Simulation summary

1. Y4SiPTe2 (P2/m): PET-OMat-S (machine-learned potential) energy of formation -1.38 eV/atom
2. Ge3Si2C (P3m1): HSE (remark: doubtful: it includes the strain energy of another functional's geometry) energy of formation 0.43 eV/atom
3. monoclinic Bi₂Sb₂S₃Te₃ (Pm): rev-vdW-DF2 energy of formation -0.26 eV/atom
4. Zr3Ti2Zn (P4/mmm): HSE (remark: doubtful: it includes the strain energy of another functional's geometry) energy of formation -0.01 eV/atom
5. monoclinic InGaS₂ (C2/c): r²SCAN energy of formation -0.69 eV/atom
6. Cd2HgS3 (Cmc21): r²SCAN+D3(BJ)-ATM+SOC energy of formation -0.66 eV/atom
7. orthorhombic Sc₆Ru₅ (Immm): MACE-MPA-0 (machine-learned potential) energy of formation -0.48 eV/atom
8. monoclinic Ti₄C₂SnPb (P2/m): LDA energy of formation -0.71 eV/atom
9. monoclinic La₂CoSiGe (Cm): GGA-PBEsol energy of formation -0.66 eV/atom
10. monoclinic ZrTiO₄ (zirconium titanate) (Cm): optB88-vdW (remark: doubtful: it includes the strain energy of another functional's geometry) energy of formation -3.53 eV/atom; vs observed: ZrTiO4 (alloy, Pbcn): formation enthalpy = -2024 kJ/mol (298 K, oxide-melt solution calorimetry)
11. monoclinic Hf₄SeS₃Te₄ (Cm): rev-vdW-DF2 energy of formation -1.21 eV/atom
12. Y8SnSb3Te4 (R-3m): r²SCAN+rVV10 energy of formation -1.50 eV/atom
13. MgHf2Ir3 (P4/mmm): r²SCAN-L (remark: doubtful: it includes the strain energy of another functional's geometry) energy of formation -0.88 eV/atom
14. cubic CuPtSb (F-43m): HSE (remark: doubtful: it includes the strain energy of another functional's geometry) energy of formation -0.35 eV/atom
15. monoclinic ZrSn₄S₂Se₈ (Cm), nanosheet, number of layers: 1: SevenNet-0+D3(BJ) (machine-learned potential) energy of formation -0.54 eV/atom
16. orthorhombic Sc₂O₂ClBr (Pmm2): rVV10 energy of formation -3.10 eV/atom
17. tetragonal Hf₂Ni (I4/mcm): r²SCAN energy of formation -0.32 eV/atom
18. rhombohedral Zr₂Ti₂Cr₃N₇ (R3m): optB88-vdW (remark: doubtful: it includes the strain energy of another functional's geometry) energy of formation -1.55 eV/atom
19. SiBiTe3 (P-31m): PBEsol+D3 energy of formation -0.17 eV/atom
20. rhombohedral Cd₃ZnS₃Te (R3m): GGA-PBEsol energy of formation -0.55 eV/atom
21. CaBiO2Cl (P21/m): LAK (remark: doubtful: it includes the strain energy of another functional's geometry) energy of formation -2.31 eV/atom
22. monoclinic HfPt₄S₄Se₆ (C2/m), nanosheet, number of layers: 1: PET-OMat-S (machine-learned potential) (remark: doubtful: it includes the strain energy of another functional's geometry) energy of formation -0.60 eV/atom
23. tetragonal Sc₄CSn₂ (I4/mmm): PET-MAD-S 1.6 (machine-learned potential) energy of formation -0.84 eV/atom
24. monoclinic Pd₂AuAg₂In₂ (C2/m): GGA-PBEsol energy of formation -0.25 eV/atom
25. rhombohedral RhSb₃Se₈ (R-3m): SevenNet-0 (machine-learned potential) (remark: doubtful: it includes the strain energy of another functional's geometry) energy of formation -0.23 eV/atom
26. monoclinic Ca₂La₂InSnGe₄ (P2/m): WC (remark: doubtful: it includes the strain energy of another functional's geometry) energy of formation -0.73 eV/atom
27. rhombohedral Sc₄RhPd₂Ga (R-3m): r²SCAN+SOC (remark: doubtful: it includes the strain energy of another functional's geometry) energy of formation -0.90 eV/atom
28. trigonal Ge₂Te₃ (P-31m): SevenNet-0 (machine-learned potential) (remark: doubtful: it includes the strain energy of another functional's geometry) energy of formation -0.08 eV/atom
29. Ag2GeS2Se (Cmc21): GGA-PBEsol energy of formation -0.21 eV/atom
30. orthorhombic Nb₆Se₃S (Amm2): MACE-MPA-0 (machine-learned potential) (remark: doubtful: it includes the strain energy of another functional's geometry) energy of formation -0.67 eV/atom
31. monoclinic CaThI₆ (C2/m), nanosheet, number of layers: 1: r²SCAN (remark: doubtful: it includes the strain energy of another functional's geometry) energy of formation -1.72 eV/atom
32. CoCu2Al3 (P3m1): r²SCAN+rVV10 (remark: doubtful: it includes the strain energy of another functional's geometry) energy of formation -0.10 eV/atom